DFT results

Within HSE12s, orthorhombic InBPSb (Pmm2, #25) is found to have a calculated band gap Eg of 0.0 eV.

Within LDA, InGaS2 (Ima2) is found to have a calculated band gap Eg of 0.5 eV.

tetragonal CdMgZn₂Te₄ (I4̄, #82) was studied in r2SCAN, where its calculated band gap Eg equals 1.9 eV.

monoclinic Sr₂MgAlIn₂ (Cm, #8) (ε = +2.25% along [010], all other strain components zero) was studied in HSEsol+SOC, where its calculated band gap Eg equals 0.0 eV.

BaMgO2 (P3121) was studied in rSCAN, where its calculated band gap Eg equals 3.8 eV.

orthorhombic PdIrGeSi (Cmmm, #65) was studied in r2SCAN, where its calculated band gap Eg equals 0.0 eV.

Within HSE12s, cubic NaAg₃HfS₄ (P4̄3m, #215) (+1.12% [001]/[110] shear strain) is found to have a calculated band gap Eg of 2.5 eV.

Within HSE06+D3(BJ), trigonal TiWS₃Se (P3m1, #156) is found to have a calculated band gap Eg of 0.0 eV.

In the lab, MgGeP2 (sphalerite, F-43m) shows a band gap of 2.0 eV. tetragonal MgGeP₂ (magnesium germanium diphosphide) (I4̄2d, #122) was studied in GW (G₀W₀@r2SCAN), where its calculated band gap Eg equals 2.1 eV.

monoclinic Cs₂BaSn₂Te₄ (C2/m, #12) was studied in r2SCAN, where its calculated band gap Eg equals 0.9 eV.

Within HSE06, hexagonal TaCu (P6̄m2, #187) (keeping the TaAl lattice) is found to have a calculated band gap Eg of 0.0 eV.

rhombohedral Mo₂SSe₂Te (R3m, #160) ((0001)-plane biaxial strain: -2.4%) was studied in r2SCAN+D3(BJ)-ATM, where its calculated band gap Eg equals 0.9 eV.

wolframite-type scandium orthotantalate was studied in GW (G₀W₀@HSE06), where its calculated band gap Eg equals 6.5 eV.

Within r2SCAN-L, TiMoCN (P-3m1) is found to have a calculated band gap Eg of 0.0 eV.

Measurements on CuAlCl4 (P-42c) find an optical gap of 4.39 eV (powder, diffuse reflectance). tetragonal CuAlCl₄ (cuprous aluminum chloride) (I4̄, #82) was studied in LDA (VWN), where its calculated band gap Eg equals 2.7 eV.

trigonal Hf₃PtS₃Se₅ (P3m1, #156) was studied in vdW-DF2, where its calculated band gap Eg equals 0.4 eV.